* MgZn2O3 (space group I4/mmm), +2.25% biaxial strain in the (001) plane: hybrid DFT (HSE06) theoretical direct gap Eg,dir 4.232 eV; vs experiment: MgZn2O3 (alloy, P63mc): band gap 3.99 eV (film, optical transmission)
* 8H-silicon carbide, +3% uniaxial strain along [0001], other dimensions held: DFT-LDA theoretical direct gap Eg,dir 2.797 eV; vs experiment: unstrained SiC (cubic, F-43m): smallest direct gap 6.0 eV (300 K)
* ZnCd2Al2Se6 (space group P1): HISS theoretical direct gap Eg,dir 2.928 eV
* ordered Hg0.75Cd0.25S0.5Se0.5 (space group Cmm2): hybrid DFT (HSE06) theoretical direct gap Eg,dir 0.467 eV, hole effective mass mh* harmonically averaged over directions 0.122 m₀
* Fr2CdH4 (space group I4/mmm), +3.6% shear strain between [001] and [110]: DFT (r2SCAN) theoretical direct gap Eg,dir 2.164 eV
* CsKSbH (space group P3m1): B1WC theoretical direct gap Eg,dir 2.147 eV
* Cu2HfS3 (space group P21/m): DFT (PBEsol) theoretical direct gap Eg,dir 0.536 eV
* BeZn4S3Te2 (space group R3m): hybrid DFT (HSE06) theoretical direct gap Eg,dir 1.393 eV